We ran DFT-r2SCAN on ordered Mg$_{0.5}$Cd$_{0.5}$Ag [#225] and found that its square root of the Fermi-surface average of v_F² is 14.45 10⁵ m/s, its plasma energy along the a direction is 8.73 eV, its plasma frequency ω$_{p}$ along b is 8.73 eV and its c-axis plasma frequency is 8.73 eV. When Y$_{2}$GaGe$_{2}$ [#71] is calculated with DFT-r2SCAN, the phonon-limited electrical resistivity at 300 K in the lowest-resistivity direction is 21.74 micro-ohm cm. When Mn2CoSn3 [Cmmm] is calculated with DFT-r2SCAN, the shear modulus G is 47 GPa and the elastic modulus is 114 GPa. We ran Boltzmann equation in PET-MAD, on a structure that the potential relaxed and DFT didn't on Lu$_{2}$Sn$_{2}$O$_{7}$ [#227] (temperature: 300, grain: 20) and found that its mean LTC at 300 K (phonon Boltzmann equation, machine-learned force field) is 3.27 W m⁻¹ K⁻¹, its highest principal lattice thermal conductivity at 300 K from the Peierls–Boltzmann equation with a machine-learned force field is 3.27 W m⁻¹ K⁻¹, its lattice thermal conductivity along the least conductive direction at 300 K (BTE, machine-learned potential) is 3.27 W m⁻¹ K⁻¹, its anisotropy factor κ$_{lat}$(max)/κ$_{lat}$(min) at T = 300 K from the BTE with MLIP force constants is 1.00, its average isotopically pure lattice thermal conductivity at 300 K (BTE, machine-learning potential) is 3.28 W m⁻¹ K⁻¹ and its mean ratio of phonon linewidth to phonon frequency at 300 K from the Boltzmann equation with MLIP force constants is 3.35 %. We ran DFT-r2SCAN on Zr4RhSi [P4/mcc] and found that its E$_{form}$ is -0.67 eV per atom. We ran Meep, on r2SCAN on ScTiO [P4/nmm] and found that its extinction ratio of the wire grid at 365 nm is 21.1 dB and its WGP transmittance at 365 nm is 66 %. Experiment gives CuGa0.5Al0.5Te2 (alloy, I-42d) a band gap of 1.42 eV (nanostructure). We ran DFT-HSE06 on ordered CuGa$_{0.5}$Al$_{0.5}$Te$_{2}$ [#82] and found that its calculated bandgap energy is 1.59 eV. We ran DFT-r2SCAN on the (131) surface of Sc2InO [Cmcm] and found that its electron work function is 3.87 eV. When BeI2 [Ibam] is calculated with HSE06+D3, the net magnetization is 0.00 μ_B/atom. When defect chalcopyrite CdGa2S4 [I-4] is calculated with DFT-r2SCAN, the net magnetization is 0.00 μ_B/atom. When BaAu$_{2}$GeSe$_{4}$ [#20] is calculated with r2SCAN+rVV10, the ρ is 7.07 g/cm³, the ΔE vs. competing phases is -4 meV atom⁻¹ and the E$_{coh}$ per atom is 3.88 eV per atom. When GeSe2 (P21/c) is measured, the band gap is 2.74 eV (at an unstated temperature). When GeSe2 (amorphous) is measured, the optical gap is 2.2 eV (optical absorption). When GeSe$_{2}$ [#122] is calculated with DFT-HSE06, the calculated minimum direct band gap is 2.77 eV and the calculated band gap with SOC is 2.48 eV. We ran Meep, on r2SCAN with the gap of HSE06 on Ti$_{3}$GeO$_{8}$ [#10] and found that its extinction ratio of the wire grid at 193 nm is 24.8 dB and its WGP transmittance at 193 nm is 29 %. We ran DFT-r2SCAN on Li4IrO4 [I4/m] and found that its ρ is 5.03 g/cm³, its ΔE vs. competing phases is 24 meV atom⁻¹ and its E$_{coh}$ per atom is 4.44 eV per atom. We ran r2SCAN+rVV10 on Co2ZnSn [Fm-3m] and found that its net magnetization is 0.00 μ_B/atom. We ran Boltzmann equation in PET-OMat, on a structure that the potential relaxed and DFT didn't on Bi$_{6}$NpO$_{12}$ [#148] (temperature: 300, grain: 50) (remark: without scattering by spins) and found that its mean LTC at 300 K (phonon Boltzmann equation, machine-learned force field) is 1.36 W m⁻¹ K⁻¹, its highest principal lattice thermal conductivity at 300 K from the Peierls–Boltzmann equation with a machine-learned force field is 1.66 W m⁻¹ K⁻¹, its lattice thermal conductivity along the least conductive direction at 300 K (BTE, machine-learned potential) is 1.21 W m⁻¹ K⁻¹, its anisotropy factor κ$_{lat}$(max)/κ$_{lat}$(min) at T = 300 K from the BTE with MLIP force constants is 1.37, its average isotopically pure lattice thermal conductivity at 300 K (BTE, machine-learning potential) is 1.36 W m⁻¹ K⁻¹ and its κ$_{lat}$ (a axis, 300 K, MLIP-BTE) is 1.21 W m⁻¹ K⁻¹. We ran r2SCAN+rVV10 on pyrochlore La$_{2}$Ce$_{2}$O$_{7}$ and found that its ρ is 6.41 g/cm³, its ΔE vs. competing phases is 28 meV atom⁻¹ and its E$_{coh}$ per atom is 7.10 eV per atom. We ran derived from AMSET without the carriers' screening of phonons (r2SCAN's bands fitted to HSE06's, with spin-orbit coupling), and from the phonons' Boltzmann equation (r2SCAN) on Zn2VN3 [Cmc21] and found that its dimensionless figure of merit at 600 K, optimized over hole concentration, with the phonon thermal conductivity scaled from 300 K is 0.0409. When Ba3SeO6 [R-3] is calculated with r2SCANh, of the electrons alone, at long wavelengths, the linear birefringence is 0.011 and the refr. index is 1.945. When CdSnP2 (I-42d) is measured, the band gap is 1.16 eV (chalcopyrite). We ran r2SCAN+rVV10 on chalcopyrite CdSnP$_{2}$ [#122] and found that its calculated minimum direct band gap is 0.80 eV. When Sc$_{6}$Ni$_{5}$(100) surface [#71] (NSP calculation) is calculated with DFT-r2SCAN, the surface energy σ is 1.42 J m⁻². When AuCrTe$_{2}$ [#160] is calculated with DFT-r2SCAN, the E$_{form}$ is -0.23 eV per atom. When Er$_{2}$CuGe$_{4}$O$_{12}$ [#2] is calculated with Boltzmann equation in r2SCAN, the fraction of the phonon thermal conductivity carried by interband tunneling at 300 K (r2SCAN BTE) is 8.50 % and the average frequency-normalised phonon linewidth at 300 K (Boltzmann transport, r2SCAN) is 1.96 %. When Sc$_{6}$O(11$\bar{2}$0) surface [#162] is calculated with DFT-r2SCAN, the electron work function is 3.48 eV. When Y$_{2}$BeO$_{4}$ [#62] is calculated with an optimally tuned hybrid (PBE-based, with a spin-orbit correction), the calculated energy difference ΔE$_{g}$ between the smallest direct and fundamental band gaps using the optimally tuned (OT) hybrid is 0.00 eV. When the (011) surface of YAM (Y$_{4}$Al$_{2}$O$_{9}$) is calculated with DFT-r2SCAN, the surface energy σ is 1.42 J m⁻². We ran strained cells' stresses (r2SCAN+rVV10) on K$_{5}$AgI$_{4}$ [#139] and found that its longitudinal elastic modulus (AMSET input) is 22 GPa. When Sc$_{10}$Tl$_{3}$Sb$_{3}$ [#189] is calculated with DFT-r2SCAN, the bulk elastic modulus is 77 GPa. We ran derived from displacements and Berry phases for the dielectric response (r2SCAN) on SrLaMnNbO$_{6}$ [#4] and found that its wavenumber of the lowest infrared-active vibration is 84 cm^-1. We ran DFT-r2SCAN on Tb$_{2}$Mg [#139] and found that its ρ is 6.46 g/cm³ and its DOS at E$_{F}$ is 0.95 per eV per atom. We ran DFT-r2SCAN on SrCa$_{2}$AlN$_{3}$ [#14] and found that its bulk elastic modulus is 101 GPa. We ran r2SCAN+rVV10 on Ta$_{2}$Te$_{9}$ [#2] and found that its largest principal value of the r2SCAN BTE lattice thermal conductivity tensor at 300 K is 1.88 W m⁻¹ K⁻¹.